Computed values

Fe$_{2}$Pu in #194 was studied in DFT (LDA) (remark: doubtful: the cells may be in different spin or electronic states, so their differences needn't come from the stated change), where its formation energy equals -0.14 eV atom⁻¹. In the lab, Fe2Pu (ζ) shows a formation enthalpy of -27.3 kJ/mol.

Cr4Mn3Ru in Pmmm was studied in DFT (LDA) (remark: doubtful: it includes the strain energy of another functional's geometry), where its formation energy equals 0.13 eV atom⁻¹.

Within RPA@r2SCAN, BrIrTe in #12 is found to have a formation energy of -0.34 eV atom⁻¹.

FeGe$_{2}$ScTa in #12 was studied in GAM, where its formation energy equals -0.24 eV atom⁻¹.

Within DFT-HSE06, Fe2Co2Pd3 in R3m (remark: doubtful: it includes the strain energy of another functional's geometry) is found to have a formation energy of -0.17 eV atom⁻¹.

Sr3CaMg4O8 in Pm was studied in DFT-r2SCAN, where its formation energy equals -2.95 eV atom⁻¹.

Within r2SCAN+SOC, Mo$_{3}$Ti$_{2}$ in #166 (remark: doubtful: it includes the strain energy of another functional's geometry) is found to have a formation energy of -0.15 eV atom⁻¹.

Within DFT-PBEsol, Nb$_{2}$Re$_{5}$W in #44 is found to have a formation energy of 0.02 eV atom⁻¹.

Within optPBE-vdW, BiSeCl (bismuth selenide chloride) in #11 is found to have a formation energy of -0.76 eV atom⁻¹.

Within DFT-r2SCAN, BrCa$_{4}$HN$_{2}$ in #166 is found to have a formation energy of -1.32 eV atom⁻¹.

Within DFT-HSE06, BaGe$_{3}$Pt in #107 (remark: doubtful: it includes the strain energy of another functional's geometry) is found to have a formation energy of -0.69 eV atom⁻¹.

orthorhombic Mg10SeSTe8 in C222, No. 21 was studied in PET-OMat-S (machine-learned potential), where its formation energy equals -0.95 eV atom⁻¹.

Within WC, N$_{3}$Sr$_{3}$Ta in #63 (remark: doubtful: it includes the strain energy of another functional's geometry) is found to have a formation energy of -0.98 eV atom⁻¹.

Within PET-OMAD-S (machine-learned potential), BGa$_{5}$P$_{4}$Sb$_{2}$ in #156 is found to have a formation energy of -0.06 eV atom⁻¹.

Within MACE-MPA-0 (machine-learned potential), SnSe (tin(II) selenide) in #216 is found to have a formation energy of -0.21 eV atom⁻¹. As measured, SnSe (Pnma) has a formation enthalpy of -89.96 kJ/mol.

cinnabar (mercury(II) sulfide) was studied in HSE06+D3(BJ), where its formation energy equals -0.30 eV atom⁻¹. Experiment gives it a formation enthalpy of -58.155 kJ/mol (cinnabar, 298.15 K).

OSe$_{2}$SiSr in #19 was studied in DFT-PBEsol, where its formation energy equals -1.83 eV atom⁻¹.

Within DFT-HSE06, AgAsPbS$_{4}$ in #82 is found to have a formation energy of -0.18 eV atom⁻¹.

S$_{7}$SeTi$_{2}$Zr$_{2}$ in #156 was studied in r2SCAN+D3(BJ), where its formation energy equals -1.65 eV atom⁻¹.

NiCo3B2 in Fmm2 was studied in PET-OMat-S (machine-learned potential), where its formation energy equals -0.25 eV atom⁻¹.

Hf2Ti4PtSb in Pm was studied in DFT-PBEsol, where its formation energy equals -0.51 eV atom⁻¹.

Within PET-OMat-S (machine-learned potential), CoPd$_{2}$Si$_{4}$Zr in #6 (remark: doubtful: it relaxed to a cell whose proportions differ from the given one's by over 8%) is found to have a formation energy of -0.51 eV atom⁻¹.

Within DFT (LDA), C$_{16}$H$_{16}$N$_{2}$Te$_{4}$ in #2 (remark: doubtful: it includes the strain energy of another functional's geometry) is found to have a formation energy of 0.11 eV atom⁻¹.

Within MACE-MPA-0 (machine-learned potential), ordered ZnS$_{0.5}$Se$_{0.5}$ in #115 is found to have a formation energy of -0.76 eV atom⁻¹.